Calculated properties

hexagonal iridium trisilicide (P6_3mc, #186)
functional: BLYP
volume: 17.1 Å³/atom
measured: volume = 13.57 Å³/atom (diffraction)

ceria (CeO2) (Fm-3m)
functional: revPBE+D3
remark: of the electrons alone, at long wavelengths
refractive index: 2.79
birefringence: 0.000
measured: refractive index = 2.33

wolframite nickel tungstate, lattice parameters and atomic positions from r2SCAN+U
functional: G0W0 from HSE06 with spin-orbit coupling
calculated band gap: 4.56 eV
measured: band gap = 2.97 eV (wolframite)

LuFe2O4 (R-3m)
functional: DFT (PBEsol)
lattice constant a: 3.386 Å
lattice constant c: 24.870 Å
measured: a = 3.433, c = 25.227 Å (rhombohedral layered LuFe2O4, ceramic, hexagonal setting, X-ray diffraction)

orthorhombic palladium diselenide
functional: optB86b-vdW
remark: without LO-TO splitting
highest zone-center phonon frequency: 199 cm-1
measured: highest zone-centre phonon = 271.5 cm⁻¹ (orthorhombic puckered pentagonal layered, 300 K, Raman)

monoclinic neodymium phosphate
functional: r²SCAN+rVV10
volume: 12.1 Å³/atom
measured: volume = 12.14 Å³/atom (diffraction)

delta-YH2 (Fm-3m)
functional: revPBE+D3
formation energy: -0.77 eV/atom
measured: formation enthalpy = -54 kcal/mol (298.15 K)

orthorhombic indium vanadate (Cmcm, #63)
functional: AM05
isotropic shear modulus: 42.2 GPa
isotropic Young's modulus: 108 GPa
isotropic Poisson's ratio: 0.279
elastic constant C11: 198 GPa
elastic constant C12: 63.6 GPa
elastic constant C13: 69.7 GPa